Calculated properties

## La4BiO4(SO4)(OH)S2 (Cc)
DFT (r2SCAN) results
density: 5.31 g/cc
cohesive energy (E_coh): 5.64 eV per atom

## orthorhombic TiNiSi (Pnma, orthorhombic)
r2SCAN, from the Fermi surface results
mean plasma energy ħω_p: 1.02 eV

## ThTiBr4Cl4 (C2)
r2SCAN+rVV10 results
formation energy from the elements: -1.9 eV per atom

## NbTe4I (P-1, triclinic)
r2SCAN+D4 results
average volume per atom: 34 Å^3/atom

## Ar3Hg (P63/mmc)
r2SCAN+D3 results
electron effective mass in the lightest direction: 0.18 mₑ
electron DOS mass: 5.64 mₑ
splitting between the lowest and next conduction bands at the conduction band minimum: 0.00 eV
minimum energy separation to the next conduction band for states near the CBM: 0.00 eV
lowest hole effective mass in any crystal direction: 0.32 mₑ
hole DOS mass: 6.91 mₑ

## NdB4 (P4/mbm, tetragonal)
r2SCAN+rVV10 results
signed spin polarisation of the current (majority +, minority −): 0.0 %
rms electron velocity at the Fermi level: 6.28 10⁵ m/s
lowest intraband plasma frequency over all polarization directions: 2.67 eV
electron mean free path–resistivity product λρ_0: 36.6 10⁻¹⁶ Ω m²
ρ0λ along the optimal transport axis: 25.5 10⁻¹⁶ Ω m²
resistivity–mean free path product along the least favorable axis: 46.9 10⁻¹⁶ Ω m²

## KBe(CO3)F (P3, trigonal)
DFT (r2SCAN) results
density: 2.46 g/cc
energy above the lowest-energy combination of other phases: -5 meV atom⁻¹
cohesive energy (E_coh): 5.46 eV per atom

## Na2AuH6 (Fm-3m, cubic)
DFT (r2SCAN) results
magnetic moment per atom: 0.0 μB/atom

## AlTaO4 (I4_1md, tetragonal)
DFT (r2SCAN) results
formation energy from the elements: -3.2 eV per atom

## K2MgMo2O8·2H2O (P-1, triclinic)
r2SCAN+rVV10 results
average volume per atom: 13 Å^3/atom

## YGeSbO6 (R3, rhombohedral)
hybrid DFT (HSE06) results
average volume per atom: 13 Å^3/atom

## Li2Zn3Mo4N8 (P-3m1)
hybrid DFT (HSE06) results
computed electronic band gap: 1.3 eV

## KAsP2O8 (P-3, trigonal)
DFT (r2SCAN) results
formation energy from the elements: -2.1 eV per atom

## ThAu2Pb (Fm-3m)
DFT (r2SCAN) results
magnetic moment per atom: 0.0 μB/atom

## AlGe3Si6 (Imm2, orthorhombic)
PBEsol, Reuss's bound at 300 K results
BR (300 K, PBEsol): 78 GPa

## RbInMo2O8 (R-3, rhombohedral), temperature: 300
DFT (r2SCAN) results
highest principal lattice thermal conductivity (LTC) at 300 K from an r2SCAN phonon BTE calculation: 1.33 W m⁻¹ K⁻¹
smallest principal value of the lattice thermal conductivity tensor at 300 K from the Boltzmann transport equation with r²SCAN: 0.61 W m⁻¹ K⁻¹
r2SCAN Boltzmann-transport lattice thermal conductivity anisotropy (highest/lowest direction) at 300 K: 2.18
average lattice thermal conductivity κL at 300 K without isotope scattering (Boltzmann transport equation, r2SCAN): 1.09 W m⁻¹ K⁻¹
average phonon linewidth-to-frequency ratio at 300 K from the Boltzmann transport equation with r2SCAN: 5.2 %
wave-like tunneling fraction of the lattice thermal conductivity at 300 K from the Boltzmann transport equation with r2SCAN: 25 %

## BaAu4Cd2 (Pnnm, orthorhombic)
DFT (r2SCAN) results
formation energy from the elements: -0.5 eV per atom

## CsCu2InTe3 (Ama2)
r2SCAN+rVV10 results
density: 5.75 g/cc
energy above the lowest-energy combination of other phases: 97 meV atom⁻¹
cohesive energy (E_coh): 3.18 eV per atom

## La3MgBi5 (P63/mcm)
r2SCAN+rVV10 results
average volume per atom: 30 Å^3/atom

## BaCaPBr (R3m, rhombohedral)
r2SCAN+rVV10 results
average volume per atom: 32 Å^3/atom

## SrMg2Ge2O7 (C2/c, monoclinic), spin polarization neglected
DFT (r2SCAN) results
average volume per atom: 13 Å^3/atom

## SrCu4P3 (P4/mmm, tetragonal)
DFT (r2SCAN) results
magnetic moment per atom: 0.0 μB/atom

## LaSb2 (Cmcm, orthorhombic)
DFT (r2SCAN) results
formation energy from the elements: -1.0 eV per atom
observed: LaSb2 (Cmce): formation enthalpy = -276 kJ/mol (300 K, direct-reaction isoperibol calorimetry)

## CsLi4Cl5 (Cmmm, orthorhombic)
DFT (r2SCAN) results
density: 2.51 g/cc
energy above the lowest-energy combination of other phases: 22 meV atom⁻¹
cohesive energy (E_coh): 3.44 eV per atom